DFT results

orthorhombic calcium oxide CaO2 in Cmcm, +3% (001) biaxial strain by PET-OMat-S (machine-learned potential) => energy relative to the unstrained cell 9.649 meV/atom, mean in-plane stress, positive in tension 3.241 GPa
orthorhombic indium gallium aluminum arsenide InGaAl3As5 in Imm2 by r2SCAN+rVV10 => volume 23.7 Å³ per atom
Ba3SrHf2Se6S2 in C2 by DFT-PBEsol => formation energy -1.73 eV per atom
tetragonal CGeLaPd in P4/nmm by MACE-MPA-0 (machine-learned potential) => bulk modulus 84 GPa
orthorhombic lead germanide PbGe2 in Imm2, constrained to the SnGe2 lattice by DFT-HSE06 => density of states within about 0.2 eV of the Fermi level 0.042 states/eV per atom
trigonal BaCaAu2Ag2 intermetallic in P-3m1, at a pressure of 4 GPa by SevenNet-l3i5 (machine-learned potential) (remark: without LO-TO splitting) => highest zone-center phonon frequency 173 cm⁻¹
tetragonal Co2FeGa intermetallic in P4/mmm by PET-OMat-S (machine-learned potential) => volume 11.8 Å³ per atom [measured: Co2FeGa (Fm-3m): volume 11.80 Å³/atom (diffraction)]
tetragonal Rh3Cu intermetallic in P4/mmm by DFT-PBEsol => bulk modulus 252 GPa